DFT results

hP12-WB$_2$, under biaxial strain of +1% in the (10$\bar{1}$0) plane; DFT-PBE; lattice constant c: 14.21 Å; density: 12.12 g/cm³; mean distance to the nearest neighbour: 1.942 Å; shortest distance from B to its first shell of neighbours: 1.736 Å; longest distance from B to its first shell of neighbours: 1.864 Å; strain normal to the (10-10) plane: -0.542 % [lab value: unstrained WB2 (P63/mmc): a = 2.986, c = 13.887 Å (polycrystal, Guinier X-ray powder diffraction); unstrained WB2 (hexagonal): density = 12.75 g/cm³]
tetragonal Mo1 O5 V1 (#107); revTPSS (remark: doubtful: it includes the strain energy of another functional's geometry); formation energy: -1.86 eV per atom
hexagonal Mo1 S4 Ta1 (#187), under biaxial strain of -0.5% in the (0001) plane; PBE+D3(BJ); density of states within about 0.2 eV of the Fermi level: 0.386 states/eV per atom; energy relative to the unstrained cell: 0.793 meV/atom; mean in-plane stress, positive in tension: -1.383 GPa
corundum-type Fe$_2$O$_3$; optB88-vdW; net magnetic moment: 0.00 μB per atom [lab value: saturation moment per atom = 0.002 μB (α (hematite), in a saturating field, along perpendicular to [111], weak ferromagnetic moment of canted antiferromagnet)]
monoclinic Fe3 Ni4 (#12), under biaxial strain of -2% in the (100) plane; WC; net magnetic moment: 1.50 μB per atom
cubic Co1 Pd3 (#221); DFT-PBE; largest spin moment on one atom: 2.067 μB; Poisson's ratio (Hill average): 0.331; longitudinal speed of sound in a polycrystal: 4.872 km/s; transverse speed of sound in a polycrystal: 2.450 km/s; elastic Debye temperature: 335.9 K [lab value: Co1 Pd3 (phase not stated): ordered moment = 1.92 μB (for Co, neutron diffraction)]
tetragonal Co2 Fe2 Ni1 (#107); DFT (LDA); density of states at the Fermi level: 0.868 states/eV per atom; spin polarisation near the Fermi level: -38.29 %; largest spin moment on one atom: 2.351 μB
tetragonal CaC$_2$; PET-OMAD-S (machine-learned potential); volume: 15.4 Å³ per atom [lab value: CaC2 (P-1): volume = 16.32 Å³/atom (diffraction)]
monoclinic ordered Ge$_{1.5}$Si$_{1.5}$N$_4$ (#5), uniaxial strain ∥ [001]: +2.4%; PET-OMat-S+D3(BJ) (machine-learned potential); volume: 10.6 Å³ per atom
TiSnSi2O8 (Immm), on the lattice of SnGeSi2O8; DFT-PBEsol; hole mass (harmonic mean over directions): 1.500 m_e
tetragonal B2 Ni2 Si1 Y1 (#139); DFT-PBEsol; formation energy: -0.21 eV per atom
monoclinic Si6 Ti1 W1 Zr1 (#3), under biaxial strain of -1.5% in the (001) plane; DFT-r2SCAN; lattice constant a: 4.704 Å; lattice constant b: 6.490 Å; lattice constant c: 4.788 Å; density: 6.377 g/cm³; mean distance to the nearest neighbour: 2.523 Å; shortest distance from W to its first shell of neighbours: 2.547 Å